Calculated properties

Ag3Au3Sn2 (Pm)
functional: PBEsol
volume: 18.3 Å³/atom

AlTaO4 (C2/c)
functional: SevenNet-0 (machine-learned potential)
E − E(P-4m2): -157.4 meV atom⁻¹

AgCuAuSn (F-43m)
functional: PBEsol
a-axis lattice constant: 6.481 Å
theoretical density: 11.88 g/cm³
average distance from each atom to its closest neighbor: 2.807 Å

Ba2AsSbS6 (Fm-3m)
functional: PBEsol
remark: doubtful: it includes the strain energy of another functional's geometry
formation enthalpy: -0.88 eV/atom

InAlO3 (Imma)
functional: PBE
a-axis lattice constant: 5.309 Å
unit-cell edge length b: 7.600 Å
cell parameter along the c axis: 5.109 Å
theoretical density: 6.116 g/cm³
average distance from each atom to its closest neighbor: 1.959 Å
smallest first-neighbour distance of oxygen: 1.908 Å

La2NiAl8 (P4/mmm)
functional: SevenNet-0 (machine-learned potential)
volume: 20.2 Å³/atom

ZrSi5N8 (I-4), -0.8% strain applied along the [100] axis
functional: PBE
energy difference ΔE with respect to the unstrained lattice: -0.227 meV atom⁻¹
applied uniaxial stress (σ > 0 for tension): 0.652 GPa

stibiocolumbite (SbNbO4), +1% isotropic strain within the (001) plane
functional: LDA
computed minimum direct band gap: 2.830 eV
measured: unstrained SbNbO4 (Pna21): band gap = 3.1 eV (powder, diffuse reflectance)

Cu2TiO4 (Fd-3m), pressurized to 10 GPa
functional: PBEsol+U
electronic density of states near the Fermi level (within about 0.4 eV): 0.548 states/eV per atom
spin polarization near the Fermi level: -99.25 %
largest single-site spin moment (m_max): 0.608 μ_B

MnAsTe3 (C2/m), cell parameters taken from MnPTe3
functional: rev-vdW-DF2
average distance from each atom to its closest neighbor: 2.603 Å
average distance from the As site to its first coordination shell: 2.507 Å

Si2CSn (Pmm2)
functional: PBEsol
formation enthalpy: 0.44 eV/atom

Sr3ZrTi2O9 (P4/mmm)
functional: PBEsol
electron band mass: 0.61 m₀

PdNi3 (Cmmm), -3.6% biaxial strain in the (100) plane
functional: PBE
net magnetic moment μ: 0.56 μB per atom
measured: unstrained Ni0.75Pd0.25 (alloy, Fm-3m): saturation moment per atom = 0.59 μB

Li3Fe2F7 (C2/c)
functional: PBE+U
largest single-site spin moment (m_max): 3.780 μ_B

NbFeSb (F-43m)
functional: BLYP
GH: 67.76 GPa
VRH-averaged elastic modulus E: 176.0 GPa
elastic modulus C11: 270.1 GPa
elastic modulus C12: 83.74 GPa
elastic modulus C44: 54.64 GPa

W6PtAl (Pm-3)
functional: LAK
remark: doubtful: it includes the strain energy of another functional's geometry
formation enthalpy: 0.00 eV/atom